First-principles data

We ran PBEsol on Au3AgO2 in R-3m, no. 166 (under biaxial strain of +1.5% in the (0001) plane) (remark: without LO-TO splitting) and found that its maximum zone-center phonon frequency (no LO-TO splitting) is 560 cm⁻¹. When Al2Mo in P-3m1 is calculated with PBE (remark: doubtful: it includes the strain energy of another functional's geometry), the formation energy from the elements is -0.14 eV per atom. When TiSiC2 in P63mc, no. 186 is calculated with LDA, the directionally averaged hole effective mass (harmonic mean) is 0.571 m_0. When magnesium metastannate in I4/mcm, no. 140 is calculated with PBEsol, the D_calc is 5.352 g/cc, the nearest-neighbor distance averaged over all atoms is 2.076 Å, the lattice constant a is 5.496 Å, the c lattice constant is 7.849 Å and the average Sn-site bond length (6 nearest neighbors) is 2.030 Å. We ran PBEsol on HfSiC2 in R3m, no. 160 and found that its mean atomic volume is 13.0 Å³ per atom. When GaP (F-43m) is measured, the band gap is 2.3 eV (p-type). When zinc-blende GaP in F-43m is calculated with PW91, the calculated band gap is 1.58 eV. When Bi4AsO4I in C2/m, no. 12 is calculated with r²SCAN+D3(BJ), the electron effective mass m* is 0.17 m_0. When Pb2HfTiS6 in Amm2 is calculated with PET-OMat-S (machine-learned potential) (remark: without LO-TO splitting), the maximum zone-center phonon frequency (no LO-TO splitting) is 389 cm⁻¹. Measurements on unstrained Ba2MnMoO6 (Fm-3m) find a volume of 13.69 Å³/atom (diffraction). When Ba2MnMoO6 in Fm-3m (+4.5% biaxial strain in the (001) plane) is calculated with PBEsol, the mean atomic volume is 13.6 Å³ per atom. When an ultrathin sheet of Sn3PbO4 is calculated with PW91, the formation energy from the elements is -1.32 eV per atom. When Zn3MgO4 in P3m1, no. 156 is calculated with PBEsol (remark: without LO-TO splitting), the maximum zone-center phonon frequency (no LO-TO splitting) is 586 cm⁻¹. We ran PBEsol on hexagonal cesium chromium trichloride in P63/mmc, no. 194 (ferromagnetic order) (remark: doubtful: it includes the strain energy of another functional's geometry) and found that its formation energy from the elements is -1.42 eV per atom. When Zn5S3SeTe in Imm2, no. 44 (under biaxial strain of -1% in the (001) plane) is calculated with WC, the electron effective mass m* is 0.14 m_0. When MnZnS2 in Cm is calculated with PBEsol+U, the electron effective mass m* is 0.25 m_0. As measured, CuAl (C2/m) has a formation enthalpy of -9.5 kcal/mol (298 K). When CuAl in Pm-3m, no. 221 is calculated with r2SCAN, the formation energy from the elements is -0.17 eV per atom. Experiment gives unstrained WS2 (P63/mmc) a highest zone-centre phonon of 438.3 cm⁻¹ (powder, 300 K, infrared reflectance). When WS2 in P63/mmc (-1.2% biaxial strain in the (0001) plane) is calculated with GFN1-xTB (tight binding) (remark: without LO-TO splitting), the maximum zone-center phonon frequency (no LO-TO splitting) is 456 cm⁻¹.